Computed values

Cu3InGa2O6 (C2/m) by DFT-PBEsol => average volume per atom 11.8 A^3/atom
O3-LiCoO₂ by PET-MAD-S 1.6 (machine-learned potential) => average volume per atom 8.0 A^3/atom; vs lab value: volume = 8.04 Å³/atom (298 K, diffraction)
In₂AlAs₃ (P3m1, No. 156) by DFT-PBEsol => average volume per atom 26.4 A^3/atom
B2 MgAg (Pm3̄m, No. 221), +1.6% equibiaxial strain in (110) by DFT-PBE => average volume per atom 18.9 A^3/atom; vs lab value: unstrained MgAg (Pm-3m): volume = 18.16 Å³/atom (diffraction)
Y₂B (R3̄m, No. 166) by r2SCAN+rVV10 => average volume per atom 25.6 A^3/atom
diamond-cubic Ge, at 3 GPa by DFT-PBE => average volume per atom 22.9 A^3/atom; vs lab value: Ge (Fd-3m) at ambient pressure: volume = 22.63 Å³/atom (298 K, diffraction)
PtNiSi₄ (R3̄m, No. 166) by PET-OMat-S (machine-learned potential) => average volume per atom 14.9 A^3/atom
InAl₂As₂Sb (I4̄m2, No. 119) by PET-OMAD-S (machine-learned potential) => average volume per atom 26.6 A^3/atom
L12 ZrAl₃ (Pm3̄m, No. 221) by DFT (LDA) => average volume per atom 16.5 A^3/atom; vs lab value: ZrAl3 (I4/mmm): volume = 17.28 Å³/atom (diffraction)
wurtzite ZnS (P6₃mc, No. 186), -2% uniaxial deformation along [0001] by Stillinger-Weber (force field) => average volume per atom 19.7 A^3/atom; vs lab value: unstrained ZnS (P63mc): volume = 19.81 Å³/atom (diffraction)
hexagonal MoP, at 4 GPa by DFT-PBE => average volume per atom 14.3 A^3/atom; vs lab value: MoP (P-6m2) at ambient pressure: volume = 14.35 Å³/atom (diffraction)
rutile GeO₂, +1.5% equibiaxial strain in (100) by DFT-PBEsol => average volume per atom 9.6 A^3/atom; vs lab value: unstrained GeO2 (P42/mnm): volume = 9.26 Å³/atom (diffraction)
CuAu-ordered In₀.₅Ga₀.₅P (P4̄m2, No. 115), +3% equibiaxial strain in (001) by GFN1-xTB (tight binding) => average volume per atom 24.7 A^3/atom
HfZr₂N₃ (P3̄m1, No. 164) by PET-OMat-S (machine-learned potential) => average volume per atom 12.0 A^3/atom
rock salt TiN (Fm3̄m, No. 225) by vdW-DF-cx => average volume per atom 9.4 A^3/atom; vs lab value: volume = 9.51 Å³/atom (diffraction)
rock-salt SrS (Fm-3m), +4.5% biaxial strain in the (111) plane by DFT-PBEsol => average volume per atom 27.9 A^3/atom; vs lab value: unstrained SrS (Fm-3m): volume = 27.14 Å³/atom (diffraction)
AlScIn₂N₄ (R3m, No. 160) by DFT-PBEsol => average volume per atom 11.2 A^3/atom
CaBe₂P₂ (P3̄m1, No. 164) by DFT-r2SCAN => average volume per atom 16.1 A^3/atom
antifluorite Mg₂C by PBE+D3(BJ) => average volume per atom 13.0 A^3/atom
rock salt ScP, at 16 GPa by DFT-r2SCAN => average volume per atom 16.6 A^3/atom; vs lab value: ScP (Fm-3m) at ambient pressure: volume = 18.74 Å³/atom (diffraction)
3R-CaSi2 (R-3m), -1.2% uniaxial strain along [11-20] by DFT-PBEsol => average volume per atom 21.7 A^3/atom; vs lab value: unstrained CaSi2 (P-3m1): volume = 22.25 Å³/atom (diffraction)
zinc-blende BeSe (F-43m) by GFN1-xTB (tight binding) => average volume per atom 17.0 A^3/atom
hcp Sc (P63/mmc), at 1.5 GPa by SevenNet-0 (machine-learned potential) => average volume per atom 24.0 A^3/atom; vs lab value: Sc (P63/mmc) at ambient pressure: volume = 24.81 Å³/atom (diffraction)
CdCl₂ (R3̄m, No. 166), +2.4% uniaxial deformation along [112̄0] by PBE+D4 => average volume per atom 25.5 A^3/atom; vs lab value: unstrained CdCl2 (R-3m): volume = 24.94 Å³/atom (diffraction)
delta-TiH₂ by DFT-PBE => average volume per atom 7.2 A^3/atom; vs lab value: volume = 7.25 Å³/atom (diffraction)
AgCuAl2 (P-6m2) by DFT-PBEsol => average volume per atom 14.8 A^3/atom
rock salt CaS (Fm3̄m, No. 225) by DFT-PBEsol => average volume per atom 22.4 A^3/atom; vs lab value: volume = 23.03 Å³/atom (diffraction)
γ-TiCu (P4/nmm), at 4.5 GPa by DFT-PBEsol => average volume per atom 13.4 A^3/atom; vs lab value: TiCu (P4/nmm) at ambient pressure: volume = 14.22 Å³/atom (diffraction)
ordered Ga₀.₅In₀.₅N (P3m1, No. 156) by vdW-DF-cx => average volume per atom 13.5 A^3/atom
AlB2-type NbB₂, at 2 GPa by DFT (LDA) => average volume per atom 8.8 A^3/atom
α-Ti by GFN1-xTB (tight binding) => average volume per atom 18.3 A^3/atom; vs lab value: volume = 17.66 Å³/atom (diffraction)
rock salt CdSe by DFT-PBEsol => average volume per atom 22.4 A^3/atom; vs lab value: CdSe (P63mc): volume = 28.05 Å³/atom (diffraction)